Simulation summary

We ran r²SCAN+SOC on Ac2S2Te (P-3m1) and found that its V/N is 33.5 A^3/atom.
We ran HSE06 on intermetallic Fr₃RbAg₄ (Pmmm) and found that its V/N is 47.5 A^3/atom.
When Ni3Ge2 (R-3m) is calculated with PET-OMat-S (machine-learned potential), the V/N is 13.4 A^3/atom.
We ran LDA on SrCaZnN₂ (strontium calcium zinc nitride) (I4mm) and found that its V/N is 16.5 A^3/atom.
When intermetallic Nb₄Cr₃ (P6/mmm) is calculated with r2SCAN, the V/N is 15.4 A^3/atom.
We ran SevenNet-0 (machine-learned potential) on Li₂HgSiSe₄ (I-42m) and found that its V/N is 24.9 A^3/atom.
When fcc cobalt is calculated with PBEsol, the V/N is 10.4 A^3/atom. In experiments on it, the volume is 11.17 Å³/atom (diffraction).
We ran MACE-MPA-0 (machine-learned potential) on Hf₂Ir₂CoNiAlGa (I2₁2₁2₁) (remark: doubtful: it relaxed to a cell whose proportions differ from the given one's by over 8%) and found that its V/N is 15.0 A^3/atom.
When MgZn2Cd3S2Se4 (Cm) is calculated with HSE06, the V/N is 25.3 A^3/atom.
We ran SevenNet-0 (machine-learned potential) on hafnium indium carbide (R3m) and found that its V/N is 17.9 A^3/atom.
We ran PET-OMat-S (machine-learned potential) on intermetallic Hf₃ZrNi₄Au₂ (Amm2) and found that its V/N is 16.2 A^3/atom.
When Al2InSi3C3N3 (P31m) is calculated with r2SCAN, the V/N is 11.1 A^3/atom.
We ran r2SCAN on Sc₃Ag₃Te₄Se₂ (C2/m) and found that its V/N is 25.0 A^3/atom.
When intermetallic TiCo₄Ni₄ (I4/mmm) is calculated with EAM (force field), the V/N is 11.6 A^3/atom.
When intermetallic SrCa₃Pt₂Pd (R3m) is calculated with r2SCAN, the V/N is 25.0 A^3/atom.
We ran PBEsol on Ti5Nb (P2/m) (remark: doubtful: it relaxed to a cell whose proportions differ from the given one's by over 8%) and found that its V/N is 16.8 A^3/atom.